Calculated properties

LDA run on Pb2ZrTiO6 [P4mm], 2 + 2 superlattice finished: calculated band gap = 1.77 eV
GGA-PBEsol run on zinc-blende aluminium phosphide [F-43m, No. 216] finished: bulk modulus B_0 = 87 GPa; vs expt.: bulk modulus = 95 GPa
GGA-PBEsol run on Cs2Ta2Se3S3 [P3m1, No. 156], 1/1 SL finished: highest Γ-point phonon frequency of the simulation cell = 402.9 1/cm
r²SCAN run on Hf2GeSiO8 [I-4, No. 82] (remark: doubtful) finished: directionally averaged hole effective mass (harmonic mean) = 1.494 m₀
GGA-PBEsol run on MgZnPI [Pc, No. 7], 2/2 SL finished: electron effective mass m* = 0.18 m₀
GGA-PBE run on Au2AlPbO4 [P-3m1], 1 + 1 superlattice finished: formation enthalpy = -1.01 eV/atom
PET-OMat-S (machine-learned potential) run on SnGe3S4 [Pm, No. 6] finished: formation enthalpy = -0.27 eV/atom
Stillinger-Weber (force field) run on CdZnSeTe [R3m, No. 160] finished: mean atomic volume = 28.1 A^3/atom
r²SCAN run on dicalcium nitride [R-3m, No. 166] finished: density of states within about 0.4 eV of the Fermi energy = 0.272 states/eV per atom
GGA-PBEsol run on CoNiAg2Cu4 [P4/mmm, No. 123], 1/1 SL (remark: not the ground state) finished: formation enthalpy = 0.22 eV/atom
PET-OMat-S (machine-learned potential) run on Ni2PtSi [Pmm2, No. 25] finished: bulk modulus B_0 = 210 GPa
LDA run on Pt2SeSTe2 [P3m1], 1 + 1 superlattice (remark: doubtful: it includes the strain energy of another functional's geometry) finished: formation enthalpy = -0.43 eV/atom
r²SCAN run on PdNiGe2 [Pmc21, No. 26] finished: density of states within about 0.4 eV of the Fermi energy = 0.263 states/eV per atom
r²SCAN run on MnCoPt3Ni3 [Pmm2, No. 25], 1/1 SL finished: magnetic moment = 1.18 μ_B/atom
PBEsol+D3(BJ) run on AlGaP2 [P-4m2], 4 + 4 superlattice finished: directionally averaged hole effective mass (harmonic mean) = 0.306 m₀
PET-OMat-S (machine-learned potential) run on CoNi2Cu [P3m1, No. 156] finished: shear modulus (VRH average) = 75.47 GPa, Hill-averaged Young's modulus = 199.6 GPa, elastic modulus C11 = 309.7 GPa, elastic modulus C12 = 149.4 GPa, elastic modulus C13 = 108.8 GPa, elastic modulus C33 = 332.3 GPa
LDA run on δ-hafnium mononitride finished: ρ = 14.37 g/cm³, mean nearest-neighbor separation = 2.232 Å, cell length a = 4.464 Å, average distance from Hf to its 6 nearest neighbors = 2.232 Å; vs expt.: density = 13.8 g/cm³, a = 4.525 Å
PBEsol+D3(BJ) run on orthorhombic silicon disulfide (remark: doubtful: it relaxed to a cell whose proportions differ from the given one's by over 8%) finished: mean atomic volume = 21.9 A^3/atom; vs expt.: volume = 24.96 Å³/atom (diffraction)
GGA-PBEsol run on Nb2Mo3W3 [R-3m, No. 166], 1/1 SL finished: calculated band gap = 0.00 eV
BLYP run on CrFeC2 [P-6m2, No. 187] (remark: doubtful: it includes the strain energy of another functional's geometry) finished: formation enthalpy = 0.14 eV/atom
PET-MAD-S 1.6 (machine-learned potential) run on Sn6SiGe [P-4m2, No. 115], 3/3 SL finished: mean atomic volume = 31.8 A^3/atom
GGA-PBEsol run on HfTiPdZn [P4mm, No. 99], 1/1 SL finished: formation enthalpy = -0.39 eV/atom
GGA-PBE run on HfGeZr2O8 [P1, No. 1], 1/1 SL finished: mean atomic volume = 11.5 A^3/atom
r2SCAN+rVV10 run on PdRuNi2Ge2Si2 [Pm, No. 6], 1/1 SL finished: mean atomic volume = 13.5 A^3/atom